First-principles data

PBEsol+DMFT gives tetragonal BaFe2PAs [I4mm, no. 107] a maximum dynamically screened moment of a d shell in the paramagnetic state of 0.285 μB, a largest unscreened (instantaneous) d-shell local moment of 1.763 μB and a QP mass enhancement of 1.458. LDA predicts that tetragonal CO2 [P42/mnm, no. 136] (P = 6 GPa) has an average volume per atom of 10.1 A^3/atom. As measured, CO2 (Pa-3) at ambient pressure has a volume of 14.82 Å³/atom (150 K, diffraction).